formula, symmetry, system, theory, remark, highest Γ-point phonon frequency [cm^-1], lab value
1T-niobium(IV) telluride, -, at a pressure of 2 GPa, r2SCAN+D3(BJ), without LO-TO splitting, 268, "NbTe2 (monoclinic distorted 1T, C2/m) at ambient pressure: highest zone-centre phonon = 254.1 cm⁻¹ (Raman spectroscopy)"
orthorhombic ZrNb2C2, Immm, -, r2SCAN, without LO-TO splitting, 612, -
CsAgCdTe2, I-4m2, -, r2SCAN, without LO-TO splitting, 138, -
Ta5Mo3, P4/mmm, -, PBEsol, without LO-TO splitting, 235, -
tetragonal NbPt2, I4/mmm, -, PET-MAD-S 1.6 (machine-learned potential), without LO-TO splitting, 177, -
tetragonal La3AuGa2, P4/mmm, "biaxial ε∥ = -2.25%, (001) plane", PBEsol, without LO-TO splitting, 132, -
hexagonal SrHOI, P63mc, -, r2SCAN, without LO-TO splitting, 3719, -
rhombohedral BeZn3STe3, R3m, -, PBEsol, without LO-TO splitting, 443, -
orthorhombic RbAgH2Br4, I222, -, r2SCAN+D3(BJ), without LO-TO splitting, 841, -
rhombohedral Mn2Pb3Se2Te3, R3m, -, r2SCAN, not the ground state; without LO-TO splitting, 167, -
tetragonal CaAlIn5, P4/mmm, -, PET-MAD-S 1.6 (machine-learned potential), without LO-TO splitting, 224, -
scheelite strontium tungsten oxide, -, under uniaxial strain of -0.75% in the [110] direction, r2SCAN, without LO-TO splitting, 934, unstrained SrWO4 (I41/a): highest zone-centre phonon = 921 cm⁻¹ (room-temperature Raman scattering)
YScZnIn, F-43m, -, PBEsol, without LO-TO splitting, 185, -
rhombohedral Ni5Pb, R32, -, PBEsol, without LO-TO splitting, 260, -
orthorhombic Ti4Pt3Cu, Pmmm, -, PET-OMat-S (machine-learned potential), without LO-TO splitting, 281, -
orthorhombic Ag2ZnSiS4, Pmn21, "biaxial ε∥ = +2%, (001) plane", r2SCAN, without LO-TO splitting, 518, -